Simulation summary

trigonal Bi2SbSe3 in P-3m1, trigonal by rSCAN (remark: doubtful) -> density of states at the Fermi level 0.469 states/eV per atom
tetragonal Ni4Co4CN in P4/mmm, tetragonal by DFT-PBE -> density of states at the Fermi level 1.219 states/eV per atom, spin polarisation near the Fermi level -67.71 %, largest spin moment on one atom 1.974 μB
tetragonal Ba2HgFeS4 in P4/mmm, tetragonal by DFT-PBE -> density of states at the Fermi level 0.313 states/eV per atom, spin polarisation near the Fermi level -75.60 %, largest spin moment on one atom 2.856 μB
Pt by LDA (VWN) -> density of states at the Fermi level 1.932 states/eV per atom, mean Fermi velocity 4.201 10⁵ m/s
Zr3Sc in Pm-3m, +1.12% shear strain between [110] and [001] by DFT-PBE -> density of states at the Fermi level 1.624 states/eV per atom, energy relative to the unstrained cell 0.413 meV/atom, shear stress 0.521 GPa
orthorhombic PtPdGeSi in Pmn2_1, orthorhombic by DFT-PBEsol -> density of states at the Fermi level 0.287 states/eV per atom
hexagonal WC in P-6m2, hexagonal by DFT (LDA) -> density of states at the Fermi level 0.146 states/eV per atom
tetragonal Sr2ZrVO6 in P4/mmm, tetragonal by DFT-PBE -> density of states at the Fermi level 0.261 states/eV per atom, spin polarisation near the Fermi level 99.99 %, largest spin moment on one atom 0.749 μB
tetragonal ZrNbN2 in I4_1/amd, tetragonal, (001) biaxial strain, ε = +2% by WC -> density of states at the Fermi level 0.464 states/eV per atom
beta-Ti by LDA (VWN) -> density of states at the Fermi level 2.039 states/eV per atom, mean Fermi velocity 3.161 10⁵ m/s
rhombohedral InBSbAs in R3m, rhombohedral by revPBE -> density of states at the Fermi level 0.381 states/eV per atom
TiWS2Se2, nanosheet by PBEsol+SOC (remark: doubtful) -> density of states at the Fermi level 0.434 states/eV per atom
Ga2HgSn in Cm, on the lattice of HgPb2Sn by DFT-PBE -> density of states at the Fermi level 0.516 states/eV per atom
trigonal TaV2MoCN3 in P3m1, trigonal, (0001) biaxial strain, ε = -1.2% by DFT-r2SCAN -> density of states at the Fermi level 0.259 states/eV per atom, energy relative to the unstrained cell 6.310 meV/atom, mean in-plane stress, positive in tension -8.809 GPa
hexagonal Ni6BSi2 in P-62m, hexagonal by DFT-r2SCAN -> density of states at the Fermi level 0.430 states/eV per atom
monoclinic Ti3NiSi4 in Pm, monoclinic by DFT-r2SCAN -> density of states at the Fermi level 0.443 states/eV per atom
cubic TaN by DFT-r2SCAN (remark: doubtful) -> density of states at the Fermi level 0.351 states/eV per atom
Ti3Zn in Pm-3m by DFT-r2SCAN -> density of states at the Fermi level 1.069 states/eV per atom, mean Fermi velocity 1.956 10⁵ m/s, shear modulus (Hill average) 56.09 GPa, Young's modulus (Hill average) 144.9 GPa, elastic constant C11 179.8 GPa, elastic constant C12 84.04 GPa
MgCoGe2N4 in Cm by DFT-PBE -> density of states at the Fermi level 0.614 states/eV per atom, spin polarisation near the Fermi level -71.88 %, largest spin moment on one atom 1.851 μB
monoclinic Ta5Nb in P2/m, monoclinic by revPBE -> density of states at the Fermi level 1.233 states/eV per atom
monoclinic Tl5Ga3 in C2/m, monoclinic by DFT-PBE -> density of states at the Fermi level 0.510 states/eV per atom
trigonal SnReS2Se2 in P3m1, trigonal, under uniaxial strain of -3% in the [11-20] direction by PBE+D3(BJ) -> density of states at the Fermi level 0.465 states/eV per atom, energy relative to the unstrained cell 3.894 meV/atom, uniaxial stress, positive in tension -2.084 GPa
Cs2CuCl4 in I4/mmm by DFT (LDA) -> density of states at the Fermi level 0.490 states/eV per atom, largest spin moment on one atom 0.000 μB
Cu by DFT-PBEsol -> density of states at the Fermi level 0.297 states/eV per atom, mean Fermi velocity 11.01 10⁵ m/s, shear modulus (Hill average) 58.83 GPa, Young's modulus (Hill average) 157.8 GPa, elastic constant C11 205.6 GPa, elastic constant C12 145.6 GPa [lab value: shear modulus = 48 GPa (fcc), Young's modulus = 130 GPa (soft), C11 = 168.3 GPa (fcc), C12 = 121.4 GPa (single crystal, 300 K)]
Ti4In2CO in P-3m1 by DFT-PBEsol -> density of states at the Fermi level 0.540 states/eV per atom
rhombohedral CoNiSi2Ge2 in R-3m, rhombohedral by DFT-PBEsol -> density of states at the Fermi level 0.213 states/eV per atom
cubic PdCu3 in Pm-3m, cubic, fixed AuCu3 cell by DFT-PBE (remark: doubtful) -> density of states at the Fermi level 0.453 states/eV per atom, mean Fermi velocity 6.102 10⁵ m/s
hexagonal Zn2PI in P-6m2, hexagonal, at 0.5 GPa by revPBE -> density of states at the Fermi level 0.178 states/eV per atom, mean Fermi velocity 4.373 10⁵ m/s
Gd2Au2GaBi in P-6m2 by DFT-r2SCAN -> density of states at the Fermi level 0.478 states/eV per atom, spin polarisation near the Fermi level 19.90 %, largest spin moment on one atom 7.221 μB
RuCoNi in P3m1, on the lattice of RuCoRh by DFT-PBEsol -> density of states at the Fermi level 1.483 states/eV per atom, mean Fermi velocity 2.721 10⁵ m/s, spin polarisation near the Fermi level -23.28 %, largest spin moment on one atom 1.610 μB
tetragonal NbW in I4_1/amd, tetragonal, (110) biaxial strain, ε = -3% by TPSS -> density of states at the Fermi level 0.625 states/eV per atom
fcc Hf by DFT-PBEsol -> density of states at the Fermi level 1.414 states/eV per atom, mean Fermi velocity 4.859 10⁵ m/s, shear modulus (Hill average) 47.97 GPa, Young's modulus (Hill average) 125.5 GPa, elastic constant C11 147.1 GPa, elastic constant C12 90.20 GPa [lab value: Hf (P63/mmc): shear modulus = 54.7 GPa (298 K, ultrasonic interferometry); Hf (hcp, P63/mmc): Young's modulus = 137.88 GPa]